DFT results

r2SCAN+rVV10 predicts that zinc-blende CuCl has an average volume per atom of 18.9 A^3/atom. Measurements on it find a volume of 19.90 Å³/atom (diffraction).
r2SCAN predicts that monoclinic Zr<sub>3</sub>ScN<sub>4</sub> [C2/m, #12] has an average volume per atom of 11.9 A^3/atom.